Calculated properties

| Compound | Symmetry | System | Method | Remark | Volume [Å³/atom] | experiment |
|---|---|---|---|---|---|---|
| BiCdSc | P4/nmm, No. 129 | - | r²SCAN | - | 26 | - |
| I3PbTl | Cmcm, No. 63 | - | PBEsol | - | 40 | volume 40.81 Å³/atom (diffraction) |
| B2In3Sb5 | C2/m, No. 12 | - | PET-MAD-S 1.6 (machine-learned potential) | - | 25 | - |
| Sc2Se3 | Immm, No. 71 | - | AM05 | - | 32 | - |
| CuBeSe2 | I-42d | +1% uniaxial strain along [110] | PET-OMat-S (machine-learned potential) | - | 19 | - |
| Fe2S3 | C2/m | - | PET-OMat-S (machine-learned potential) | - | 16 | - |
| La6Pb2Sn | Amm2, No. 38 | - | r²SCAN | - | 34 | - |
| Co6HfZr2Si6 | C2/m | - | CHGNet 0.3.0 (machine-learned potential) | - | 13 | - |
| Si2Y | P6/mmm, No. 191 | -2% strain applied along the [0001] axis | HSE06 | - | 19 | unstrained Si2Y (P6/mmm): volume 17.53 Å³/atom (diffraction) |
| FeGa2Hf2 | P4/mbm, No. 127 | - | PBEsol | - | 17 | - |
| Co4Ga5Rh | P4/mmm, No. 123 | -0.5% strain applied along the [001] axis | r²SCAN | doubtful | 12 | - |
| Pd9Ni2Au | P4/mmm | at 6 GPa | PET-OMat-S (machine-learned potential) | - | 14 | - |
| Mn6ZnSn | Pm | at 8 GPa | PBEsol | - | 12 | - |
| Al2GaP3 | Cc, No. 9 | +2% strain applied along the [100] axis | LDA | - | 20 | - |
| Al2GeTe | I-42d, No. 122 | under an applied pressure of 4 GPa | AM05 | - | 25 | - |
| chalcostibite CuSbS2 | Pnma | - | HSE06 | - | 21 | volume 20.69 Å³/atom (diffraction) |
| CoZn6Pd | P4/mmm | at 20 GPa | r²SCAN | - | 12 | - |
| CuLa4Zn3 | Pmm2, No. 25 | - | PET-OMat-S (machine-learned potential) | - | 26 | - |
| Fe2MnSi | Fm-3m, No. 225 | (001) plane strained biaxially by +2% | CHGNet 0.3.0 (machine-learned potential) | - | 11 | unstrained Fe2MnSi (Fm-3m): volume 10.92 Å³/atom (diffraction) |
| As4Ga6InP3 | R3m, No. 160 | (0001) plane strained biaxially by +3% | PBEsol | - | 23 | - |
| C6H12AgN2O8 | P-1 | -2.4% biaxial strain in the (001) plane | r2SCAN+D3(BJ) | - | 9 | - |
| ordered CrS1.5Se0.5 | P3m1, No. 156 | (0001) plane strained biaxially by +1% | optB88-vdW | - | 17 | - |
| Ti2MnNi2CoAl2 | P-4m2 | - | HSE06 | - | 12 | - |
| Ag5Br4F | I4/mmm, No. 139 | - | GFN1-xTB (tight binding) | - | 25 | - |